HgLi4N2 (R-3m)
functional: TM
atomic volume: 10.8 A^3/atom

Mo2NiGa (F-43m), on the lattice of Fe2NiGa
functional: r²SCAN+rVV10
remark: doubtful: the cells may be in different spin or electronic states, so their differences needn't come from the stated change
DOS within ~0.2 eV of EF: 0.505 states/eV per atom
average electron speed at the Fermi level: 3.764 10⁵ m/s

reidite-type HfO4Si
functional: HISS
calculated minimum vertical band gap: 7.868 eV

GeLi2MgTe4 (I-4)
functional: PET-MAD-S 1.6 (machine-learned potential)
compression modulus: 26 GPa

alpha-O7V2Zn2, -0.5% uniaxial deformation along [001]
functional: r²SCAN+rVV10
atomic volume: 12.8 A^3/atom
experiment: unstrained O7V2Zn2 (C2/m): volume = 12.71 Å³/atom (diffraction)

LaRhP (I41md)
functional: optB88-vdW
atomic volume: 20.9 A^3/atom

CuGe2La2Pd (P-6m2), uniaxially strained by +2.4% along [1-100], zero transverse strain
functional: optB88-vdW
DOS within ~0.2 eV of EF: 0.628 states/eV per atom

AuLaSn (P6_3mc)
functional: PET-MAD-S 1.6 (machine-learned potential)
lowest q = 0 optical phonon frequency ν_opt (minus sign if imaginary): 43.95 cm^-1